Formula; Space group; Case; Theory; Remark; Result; measured
In6Ga6As11P; Amm2, No. 38; -; r²SCAN; -; "polycrystalline longitudinal sound velocity 4.284 km s⁻¹; transverse sound velocity vt of the polycrystalline aggregate 2.241 km s⁻¹; θD from elastic constants 250.1 K"; -
VP4; -; film with its surfaces parallel to the (001) planes, about 8 Å thick, with Sb for the outermost P; MGGAC; -; density of states within about 0.2 eV of the Fermi energy 0.366 states/eV per atom; -
NbFeB4; P6/mmm, No. 191; Ni replacing Fe, 1 in 4; r²SCAN; -; density of states within about 0.4 eV of the Fermi energy 0.319 states/eV per atom; -
BaInP; Pnma; Sb substituting for P, 1 in 8; HSE; -; density of states within about 0.4 eV of the Fermi energy 0.136 states/eV per atom; -
MnNi2Cu(100) slab; I4/mmm, No. 139; 7.2 Å film; GGA-PBEsol; -; E_surf 2.4 J/m²; -
K3AuBr2; Immm; -; HSE; -; "arithmetic mean of the Voigt and Reuss shear moduli 7.00 GPa; aggregate Young's modulus Y (VRH) 17.74 GPa; isotropic Poisson ratio (VRH) 0.268; polycrystalline longitudinal sound velocity 2.531 km s⁻¹; transverse sound velocity vt of the polycrystalline aggregate 1.425 km s⁻¹; θD from elastic constants 140.3 K"; -
InGa3N3As(010) slab; Cm, No. 8; 8.7 Å film; optB88-vdW; -; calculated minimum direct band gap 0.217 eV; -
SrIrZnO5; C2/c; Cu substituting for Zn, 1 in 4; GGA-PBEsol; doubtful; ΔE_sub 1.5 eV; -
YIn3; C2/m; neutral In-on-Y antisite (site 2 of 2), 36-atom cell; r²SCAN+rVV10; -; density of states within about 0.4 eV of the Fermi energy 0.391 states/eV per atom; -
zinc-blende SnC; -; -; r²SCAN-L; -; enthalpy of mixing ΔH_mix with respect to pure Fd-3m tin and Fd-3m carbon 676.1 meV atom⁻¹; -
BaCaCdPAs(100) slab; Cmc2_1, No. 36; 8.7 Å film; r²SCAN; -; ionisation energy 3.8 eV; -
Y3PtAuAgIn3; P3; neutral Pt interstitial, 27-atom cell, from the pure elements; DFT-LDA; doubtful: it includes the strain energy of another functional's geometry; formation enthalpy 0.5 eV; -
MoFeRhNi(100) slab; I-4m2, No. 119; 9.1 Å film; PET-OMat-S (machine-learned potential); -; E_surf 2.7 J/m²; -
Zr5TiN6; P-3m1; neutral N interstitial, 36-atom cell, from the pure elements; r²SCAN; -; formation enthalpy 2.9 eV; -
Pd3NiSe6; R3, No. 146; neutral Pd vacancy (site 3 of 3), 30-atom cell; TM; -; density of states within about 0.4 eV of the Fermi energy 0.555 states/eV per atom; -
CaPd2Sb; Pnma; La substituting for Ca, 1 in 8; r²SCAN; -; "lattice parameter along the a axis 7.678 angstrom; b 7.192 angstrom; c 6.142 angstrom; average of the 11 shortest interatomic distances from the doping site 3.233 angstrom; relative change in volume per atom 0.676 %"; -
Ag3Al5; P-4m2; Cd substituting for Ag (next to 4 Ag and 8 Al), 1 in 12; HSE; -; density of states within about 0.4 eV of the Fermi energy 0.325 states/eV per atom; -
BaSi2; Pnma, No. 62; Mo replacing Si (site 1 of 3), 1 in 16; PBEsol+SOC; doubtful; net μ_spin per cell 1.974 Bohr magnetons; -
IrRh2Co4; C2/m, No. 12; -; r²SCAN; doubtful: it includes the strain energy of another functional's geometry; formation enthalpy 0.0 eV/atom; -
HfGa2; Cmmm, No. 65; -; GGA-PBEsol; -; cell volume per atom 17 Å^3/atom; HfGa2 (I41/amd): volume 17.36 Å³/atom (diffraction)
GaAlAsSb; R3m; -; GGA-PBEsol; -; cell volume per atom 26 Å^3/atom; -
Au5Ag; -; film with its surfaces parallel to the (10-10) planes, about 9 Å thick ({11-20} on the underlying hexagonal axes), with Cu for the outermost Au; r²SCAN; doubtful; density of states within about 0.2 eV of the Fermi energy 0.236 states/eV per atom; -
Zr2FeSi2(010) slab; C2/m, No. 12; 3.9 Å film; r²SCAN; -; "average nearest-neighbor distance ⟨dNN⟩ 2.403 angstrom; film thickness t from the outermost nuclear positions 2.521 angstrom; minimum distance between any two atoms 2.269 angstrom"; -
Co5Cu2(100) slab; Immm, No. 71; 4.9 Å film; r²SCAN; -; "density of states within about 0.2 eV of the Fermi energy 0.727 states/eV per atom; largest single-site spin moment (m_max) 2.072 Bohr magnetons"; -